crystal & space group & case & functional & remark & result & lab value \\
\hline
Pt2Sn & P63/mmc & at 20 GPa & DFT (LDA) & - & average volume per atom 15.4 A^3/atom & - \\
BaBiO$_{2}$Br & I4mm & +2% uniaxial strain along [110], other dimensions held & HSE06@PBE & - & theoretical smallest valence-to-conduction band gap at the same k-point 3.611 eV & - \\
WMo$_{2}$Al & Ama2 & +2.4% uniaxial strain along [001] & LDA+SOC & - & density of electronic states g(E) within roughly 0.2 eV on either side of the Fermi level 0.460 states/eV per atom & - \\
β-brass (CuZn) & Pm-3m & - & vdW-DF-cx & - & density of electronic states g(E) within roughly 0.4 eV on either side of the Fermi level 0.236 states/eV per atom & - \\
Ga$_{4}$N$_{3}$P & P$\bar{4}$3m & - & DFT-PBEsol & without LO-TO splitting & ω$_{max}$(Γ) 553 cm^-1 & - \\
AgCu$_{2}$Pt & F$\bar{4}$3m & at 6 GPa & DFT-r2SCAN & - & density of electronic states g(E) within roughly 0.2 eV on either side of the Fermi level 0.281 states/eV per atom; average electron speed at the Fermi level 8.769 10⁵ m/s & - \\
Ag$_{3}$Bi$_{2}$SbS$_{6}$ & P$\bar{3}$m1 & - & SevenNet-l3i5 (machine-learned potential) & - & C$_{44}$ 11.38 GPa; Poisson's ratio (Voigt–Reuss–Hill average) 0.389; longitudinal sound velocity v$_{l}$ (polycrystalline) 3.515 km s⁻¹; aggregate shear-wave velocity V$_{S}$ 1.498 km s⁻¹; θ$_{D}$ from the mean sound velocity 179.2 K & - \\
γ-TiCu & P4/nmm & +0.75% uniaxial strain along [110] & PET-OMat-S (machine-learned potential) & - & average volume per atom 14.4 A^3/atom & unstrained TiCu (P4/nmm): volume = 14.22 Å³/atom (diffraction) \\
Sr2Ti2Sb2OF2 & I4/mmm & - & DFT-r2SCAN & - & ρ$_{calc}$ 5.315 g cm⁻³; mean nearest-neighbour distance 2.428 Å; lattice parameter along the a axis 4.105 Å; unit-cell parameter c 21.08 Å; average nearest-neighbor distance at the 4-coordinate Sb site 2.877 Å & a = 4.109 Å \\
SnSi$_{5}$C$_{6}$ & R3 & - & PBE+D3(BJ) & - & directional harmonic mean hole mass ⟨1/m$_{h}$*⟩⁻¹ 0.661 m₀ & - \\
Be$_{4}$TeO$_{7}$ & F$\bar{4}$3m & - & DFT-PBEsol & - & effective mass of electrons 0.31 m₀ & - \\
AlCu$_{2}$InO$_{4}$ & P$\bar{3}$m1 & - & MACE-MPA-0 (machine-learned potential) & - & C$_{44}$ 23.81 GPa; Poisson's ratio (Voigt–Reuss–Hill average) 0.352; longitudinal sound velocity v$_{l}$ (polycrystalline) 5.763 km s⁻¹; aggregate shear-wave velocity V$_{S}$ 2.755 km s⁻¹; θ$_{D}$ from the mean sound velocity 399.9 K & - \\
Pb$_{2}$SiN$_{4}$ & Cc & - & SevenNet-0 (machine-learned potential) & - & average volume per atom 14.2 A^3/atom & - \\
6H-silicon carbide & P6$_{3}$mc & +4.5% biaxial strain in the (0001) plane & GFN1-xTB (tight binding) & - & effective mass of electrons 0.63 m₀ & unstrained SiC (6H, P63mc): electron mass = 0.69 m_e \\
In$_{2}$Ga$_{2}$PSb$_{3}$ & Amm2 & +1.6% biaxial strain in the (001) plane & DFT-PBEsol & - & average volume per atom 29.6 A^3/atom & - \\
SnSi$_{3}$C$_{4}$ & P$\bar{4}$3m & +0.8% uniaxial strain along [111] & GFN1-xTB (tight binding) & doubtful & directional harmonic mean hole mass ⟨1/m$_{h}$*⟩⁻¹ 1.028 m₀ & - \\